Computed values

BiAuIn2 (#216) by PBE => volume 26.0 Å³/atom
Al4PAs3 (#25), biaxial ε∥ = +1%, (001) plane by r²SCAN+D3(BJ) => volume 22.3 Å³/atom
FeO (Fm-3m) by WC => volume 9.6 Å³/atom; vs experimental value: volume = 10.12 Å³/atom (298 K, diffraction)
CdBaAsF (#129), +2% [001] uniaxial strain by r2SCAN => volume 23.9 Å³/atom
Zn2SnGeN4 (Pc), -0.5% biaxial strain in the (010) plane by PET-OMat-S (machine-learned potential) => volume 12.8 Å³/atom
SnTaBa2O6 (#123), biaxial ε∥ = +1.5%, (001) plane by SevenNet-0 (machine-learned potential) => volume 15.0 Å³/atom
Al4CuTi (#38), biaxial ε∥ = +1%, (001) plane by PBE => volume 15.4 Å³/atom
wurtzite GaBi (P63mc), at 2 GPa by vdW-DF-cx => volume 31.3 Å³/atom
BaBrI (#216), at 2 GPa by PBEsol => volume 38.7 Å³/atom
rock-salt InN (Fm-3m), +1.6% biaxial strain in the (001) plane by GFN1-xTB (tight binding) => volume 14.7 Å³/atom; vs experimental value: unstrained InN (P63mc): volume = 15.39 Å³/atom (diffraction)
HfCoPtSi2 (I-4m2) by PBE => volume 14.8 Å³/atom
GaIn3P3Sb (#6) by PBEsol => volume 26.1 Å³/atom
ZrSi2O6 (#21), biaxial ε∥ = -1.5%, (100) plane by PET-OMAD-S (machine-learned potential) => volume 16.9 Å³/atom
Cd4S2SeTe (#160), biaxial ε∥ = -1%, (0001) plane by Stillinger-Weber (force field) => volume 27.2 Å³/atom
NbHfCN (#123) by PBEsol => volume 11.2 Å³/atom
PbBaCs2Br6 (#123) by PBE+D3 => volume 45.9 Å³/atom